1. orthorhombic Nb3Hf2 [Fmmm], biaxially strained by +0.75% in the (100) plane: PBE unit-cell edge length a 3.345 Å, b-axis length 4.960 Å, unit-cell edge length c 23.74 Å, ρ 10.72 g/cm^3, mean nearest-neighbour distance 2.837 Å, minimum distance from Nb to its nearest neighbors 2.706 Å
2. NaCrO2 [C2/m]: PBEsol unit-cell edge length a 5.045 Å, b-axis length 2.981 Å, unit-cell edge length c 5.593 Å, ρ 4.443 g/cm^3, mean nearest-neighbour distance 2.084 Å, β angle of the conventional unit cell 108.1 deg
3. orthorhombic ordered Al0.125In0.125Ga0.75Sb0.75As0.25 [Imm2], -0.8% strain applied along the [010] axis: r2SCAN unit-cell edge length a 8.612 Å, b-axis length 8.540 Å, unit-cell edge length c 12.23 Å, ρ 5.321 g/cm^3, mean nearest-neighbour distance 2.591 Å, minimum distance from Sb to its nearest neighbors 2.620 Å
4. MoSi3C4 [Cm], -3% uniaxial strain along [001]: PBE unit-cell edge length a 20.90 Å, b-axis length 3.179 Å, unit-cell edge length c 5.359 Å, ρ 4.295 g/cm^3, mean nearest-neighbour distance 1.900 Å, minimum distance from C to its nearest neighbors 1.855 Å
5. monoclinic Bi2GaZnHg [P2/m]: PBE unit-cell edge length a 4.475 Å, b-axis length 4.327 Å, unit-cell edge length c 7.770 Å, ρ 8.659 g/cm^3, mean nearest-neighbour distance 2.938 Å, β angle of the conventional unit cell 106.1 deg
6. rhombohedral PbSnPBi [R3m], under 4 GPa pressure: PBE unit-cell edge length a 4.734 Å, unit-cell edge length c 18.78 Å, ρ 7.733 g/cm^3, mean nearest-neighbour distance 2.789 Å, minimum distance from Sn to its nearest neighbors 2.801 Å, largest Sn–ligand distance in the first coordination shell 2.988 Å
7. tetragonal zircon VBiO4 [I41/amd]: PBE unit-cell edge length a 7.398 Å, unit-cell edge length c 6.480 Å, ρ 6.066 g/cm^3, mean nearest-neighbour distance 1.845 Å, minimum distance from V to its nearest neighbors 1.730 Å, largest V–ligand distance in the first coordination shell 1.730 Å [experiment: a = 7.3, c = 6.457 Å (powder), density 6.25 g/cm³ (dreyerite, X-ray)]
8. Hf3Mo3C2N4 [P-3m1]: r2SCAN unit-cell edge length a 3.073 Å, unit-cell edge length c 16.73 Å, ρ 10.96 g/cm^3, mean nearest-neighbour distance 2.242 Å, minimum distance from N to its nearest neighbors 2.228 Å, largest N–ligand distance in the first coordination shell 2.289 Å
9. monoclinic ordered Ga0.5Al0.5P [Cm], biaxially strained by +0.8% in the (001) plane: PBEsol unit-cell edge length a 12.89 Å, b-axis length 3.891 Å, unit-cell edge length c 6.644 Å, ρ 3.215 g/cm^3, mean nearest-neighbour distance 2.366 Å, minimum distance from Ga to its nearest neighbors 2.362 Å
10. Ga3AlAs4 [P3m1]: r2SCAN unit-cell edge length a 3.997 Å, unit-cell edge length c 13.17 Å, ρ 4.881 g/cm^3, mean nearest-neighbour distance 2.452 Å, minimum distance from Al to its nearest neighbors 2.449 Å, largest Al–ligand distance in the first coordination shell 2.467 Å
11. monoclinic ordered AgCl0.25I0.75 [Cm], under 0.5 GPa pressure: PBEsol unit-cell edge length a 16.29 Å, b-axis length 4.489 Å, unit-cell edge length c 7.616 Å, ρ 5.699 g/cm^3, mean nearest-neighbour distance 2.670 Å
12. orthorhombic BeBrCl [Pbam]: PBE+D3(BJ) unit-cell edge length a 5.395 Å, b-axis length 10.23 Å, unit-cell edge length c 5.337 Å, ρ 2.805 g/cm^3, mean nearest-neighbour distance 2.081 Å, minimum distance from Br to its nearest neighbors 2.188 Å
13. SrPbTi2O6 [Fm-3m]: PBEsol unit-cell edge length a 7.823 Å, ρ 6.750 g/cm^3, mean nearest-neighbour distance 2.118 Å, minimum distance from O to its nearest neighbors 1.956 Å, largest O–ligand distance in the first coordination shell 1.956 Å
14. Li2Ni2SnO6 [Cmce]: PBE+U unit-cell edge length a 8.825 Å, b-axis length 5.319 Å, unit-cell edge length c 10.08 Å
15. Al2PAs [P-4m2]: PBEsol unit-cell edge length a 3.941 Å, unit-cell edge length c 5.575 Å, ρ 3.065 g/cm^3, mean nearest-neighbour distance 2.400 Å
16. orthorhombic NiCoSi2 [Pmc21]: PBE unit-cell edge length a 3.128 Å, b-axis length 5.829 Å, unit-cell edge length c 5.246 Å, ρ 6.035 g/cm^3, mean nearest-neighbour distance 2.279 Å, minimum distance from Ni to its nearest neighbors 2.301 Å
17. orthorhombic ordered PbZr0.5Ti0.5O3 [Amm2], +1% strain applied along the [100] axis: LDA unit-cell edge length a 4.026 Å, b-axis length 7.933 Å, unit-cell edge length c 8.206 Å, ρ 8.231 g/cm^3, mean nearest-neighbour distance 2.028 Å, minimum distance from Zr to its nearest neighbors 1.972 Å
18. orthorhombic NiPd2Pr2Ge5 [Ibam]: PBE unit-cell edge length a 10.13 Å, b-axis length 12.16 Å, unit-cell edge length c 6.180 Å
19. CdIn2GeO6 [P-6m2], at 15 GPa: PBE unit-cell edge length a 3.461 Å, unit-cell edge length c 11.87 Å, ρ 6.886 g/cm^3, mean nearest-neighbour distance 1.971 Å, largest Ge–ligand distance in the first coordination shell 1.998 Å, volume change -10.24 %
20. rhombohedral ordered LiTa0.5Nb0.5O3 [R3], biaxially strained by -1% in the (0001) plane: PBEsol unit-cell edge length a 5.149 Å, unit-cell edge length c 14.23 Å, ρ 5.849 g/cm^3, mean nearest-neighbour distance 1.938 Å, minimum distance from Nb to its nearest neighbors 1.889 Å, largest Nb–ligand distance in the first coordination shell 2.105 Å
21. chalcopyrite GaCuTe2, biaxially strained by +0.8% in the (001) plane: PBE unit-cell edge length a 6.145 Å, unit-cell edge length c 12.06 Å, ρ 5.665 g/cm^3, mean nearest-neighbour distance 2.623 Å, minimum distance from Ga to its nearest neighbors 2.691 Å, largest Ga–ligand distance in the first coordination shell 2.691 Å [experiment: unstrained GaCuTe2 (chalcopyrite, I-42d): a = 5.99 Å (X-ray diffraction), density 5.99 g/cm³]
22. cubic AlNi4Re24 [I-43m]: PBE unit-cell edge length a 9.542 Å
23. hexagonal ordered W0.75Mo0.25S2 [P-6m2], +0.5% strain applied along the [1-100] axis: PBE+D3(BJ) unit-cell edge length a 3.164 Å, unit-cell edge length c 24.24 Å, ρ 7.164 g/cm^3, mean nearest-neighbour distance 2.405 Å, minimum distance from S to its nearest neighbors 2.400 Å, largest S–ligand distance in the first coordination shell 2.411 Å
24. cubic ordered Sr0.875Ca0.125TiO3 [Pm-3m], biaxially strained by +0.5% in the (111) plane: PBE unit-cell edge length a 7.886 Å, ρ 4.809 g/cm^3, mean nearest-neighbour distance 2.125 Å, minimum distance from Sr to its nearest neighbors 2.775 Å, largest Sr–ligand distance in the first coordination shell 2.819 Å, ε⊥ (normal to the (111) plane) -0.327 %
25. orthorhombic ZnGeN2 [Pna21]: PBEsol unit-cell edge length a 5.459 Å, b-axis length 6.420 Å, unit-cell edge length c 5.197 Å, ρ 6.054 g/cm^3, mean nearest-neighbour distance 1.906 Å, minimum distance from Ge to its nearest neighbors 1.867 Å [experiment: a = 6.45, b = 5.462, c = 5.193 Å (ordered orthorhombic, wurtzite-derived, powder X-ray diffraction, on the paper's own axes)]
26. tetragonal ordered BaZr0.5Ti0.5O3 [P4/mmm], biaxially strained by +1.5% in the (001) plane: PBEsol unit-cell edge length a 4.167 Å, unit-cell edge length c 8.073 Å, ρ 6.038 g/cm^3, mean nearest-neighbour distance 2.187 Å, minimum distance from Ti to its nearest neighbors 1.924 Å, largest Ti–ligand distance in the first coordination shell 2.084 Å
27. monoclinic ZnSnO2 [Pm], under 16 GPa pressure: r²SCAN+D3(BJ) unit-cell edge length a 4.510 Å, b-axis length 3.092 Å, unit-cell edge length c 10.65 Å, ρ 7.287 g/cm^3, mean nearest-neighbour distance 2.020 Å
28. orthorhombic FeMnP2O8 [Pmc21]: PBE+U unit-cell edge length a 5.953 Å, b-axis length 4.883 Å, unit-cell edge length c 9.887 Å
29. tetragonal In4Eu3Ge [I4/mcm]: PBE+U unit-cell edge length a 8.758 Å, unit-cell edge length c 12.51 Å
30. tetragonal Co6FeMn [P4/mmm]: PBEsol unit-cell edge length a 3.469 Å, unit-cell edge length c 6.918 Å
31. trigonal LuLaO3 [P3m1]: PBEsol unit-cell edge length a 3.746 Å, unit-cell edge length c 17.61 Å, ρ 8.421 g/cm^3, mean nearest-neighbour distance 2.300 Å, minimum distance from Lu to its nearest neighbors 2.157 Å, largest Lu–ligand distance in the first coordination shell 2.231 Å
32. trigonal ordered CuIn0.5Al0.5Se2 [P-3m1], +0.75% strain applied along the [11-20] axis: PBE unit-cell edge length a 3.951 Å, unit-cell edge length c 14.75 Å, ρ 4.843 g/cm^3, mean nearest-neighbour distance 2.376 Å, minimum distance from Al to its nearest neighbors 2.624 Å, largest Al–ligand distance in the first coordination shell 2.642 Å